DFT results

Within LDA, CdZn2O3 in I-4m2, no. 119 (ε_biax = +1.5% in the (001) plane, all other strains zero) (remark: doubtful: the gap is so narrow that the bands may be crossed or inverted) is found to have a calculated E_gap of 0.10 eV. Experiment gives K2PdC2 (P-3m1) an optical gap of 2.55 eV (at the absorption edge's inflection point, at an unstated temperature, by diffuse reflectance, on a powder). Within WC, K2PdC2 in P-3m1 is found to have a calculated E_gap of 1.33 eV.